{"compound": "ScRu2Si2", "space_group": "P4/nmm", "method": "r2SCAN meta-GGA", "formation energy [eV per atom]": -0.73}
{"compound": "intermetallic YbAuBi", "space_group": "No. 186", "method": "isotropic Eliashberg theory in r2SCAN", "superconducting temperature by isotropic Eliashberg theory in r2SCAN [K]": 0.0}
{"compound": "LuOAt", "space_group": "No. 12", "method": "r2SCAN+D4", "lowest optical vibration at Γ [cm⁻¹]": 16, "highest vibration at Γ, with the longitudinal shift [cm⁻¹]": 552}
{"compound": "vanadium iridium germanide VIrGe", "space_group": "No. 62", "system": "spin-unpolarized", "method": "r2SCAN meta-GGA", "volume [Å³ per atom]": 14.4}
{"compound": "CaSnI4", "space_group": "Pmm2", "method": "r2SCAN meta-GGA", "density-of-states mass of the electrons [mₑ]": 1.16, "electron mass in the lightest direction [mₑ]": 0.10, "electron mass in the heaviest direction [mₑ]": 26.21, "electrons' distance to the next band at their edge [eV]": 1.33, "density-of-states mass of the holes [mₑ]": 0.97, "hole mass in the lightest direction [mₑ]": 0.39}
{"compound": "Li9NS3", "space_group": "No. 221", "method": "r2SCAN meta-GGA", "density [g/cm³]": 1.74, "energy above competing phases [meV/atom]": 6, "cohesive energy [eV/atom]": 3.32}
{"compound": "vacancy-ordered double perovskite PdRb2Br6", "space_group": "No. 225", "measured": "volume = 27.94 Å³/atom (diffraction)", "method": "optB86b-vdW", "volume [Å³ per atom]": 30.6}
{"compound": "lithium tin selenide Li2SnSe3", "space_group": "No. 9", "method": "HSE06 hybrid DFT", "theoretical band gap [eV]": 2.17}
{"compound": "lithium rhodium hydride LiRh3H8", "space_group": "No. 221", "method": "anisotropic Eliashberg theory in r2SCAN", "superconducting temperature by anisotropic Eliashberg theory in r2SCAN [K]": 29.2}
{"compound": "Ca6SiN2Se", "space_group": "No. 155", "method": "HSE06 hybrid DFT", "theoretical band gap [eV]": 1.05}
{"compound": "technetium beryllium boride Tc2BeB2", "space_group": "No. 127", "method": "r2SCAN meta-GGA", "volume [Å³ per atom]": 9.4}
{"compound": "Cu3Au-type InPt3", "measured": "band gap = 0 eV (Cu3Au type, a metal, no gap)", "method": "r2SCAN meta-GGA", "theoretical band gap [eV]": 0.00}
{"compound": "aluminum tin tantalum oxide AlSn2TaO8", "space_group": "No. 3", "method": "r2SCAN, averaged at 300 K", "mean hole mass [mₑ]": 3.00}
{"compound": "LiCuS4", "space_group": "P2/m", "method": "r2SCAN, from the optical spectrum", "plasma energy of the free electrons [eV]": 4.44}
{"compound": "ICl3", "space_group": "No. 2", "measured": "formation enthalpy = -21.8 kcal/mol (298 K)", "method": "rev-vdW-DF2", "formation energy [eV per atom]": -0.35}
{"compound": "La3NS3", "space_group": "No. 62", "method": "DD-r2SCANH with spin-orbit coupling", "excess of the least direct gap over the band gap by DD-r2SCANH [eV]": 0.04}
{"compound": "CsAu", "space_group": "P-62m", "measured": "CsAu (Pm-3m): optical gap = 2.6 eV (optical absorption)", "method": "r2SCAN+rVV10", "theoretical band gap [eV]": 0.97}
{"compound": "B2TeO6", "space_group": "No. 148", "method": "r2SCAN+rVV10", "density [g/cm³]": 4.11, "energy above competing phases [meV/atom]": 49, "cohesive energy [eV/atom]": 5.41}
{"compound": "CaICl", "space_group": "Pmn21", "method": "r2SCAN+rVV10", "volume [Å³ per atom]": 33.2}
{"compound": "intermetallic RhSn", "space_group": "No. 191", "method": "r2SCAN meta-GGA", "formation energy [eV per atom]": -0.47}
{"compound": "Y2SiS", "space_group": "No. 141", "method": "linear response in r2SCAN", "electron-phonon coupling λ": 0.12}
{"compound": "cesium tin iodide Cs2SnI6", "space_group": "No. 225", "measured": "volume = 43.67 Å³/atom (293 K, diffraction)", "method": "r2SCAN+rVV10", "volume [Å³ per atom]": 43.5}
{"compound": "lutetium manganese silicide LuMn2Si2", "space_group": "No. 139", "method": "r2SCAN meta-GGA", "net magnetic moment [μB per atom]": 0.00}
{"compound": "TmTl3", "space_group": "P4/mmm", "measured": "TmTl3 (Pm-3m): volume = 25.22 Å³/atom (diffraction)", "method": "r2SCAN meta-GGA", "volume [Å³ per atom]": 27.3}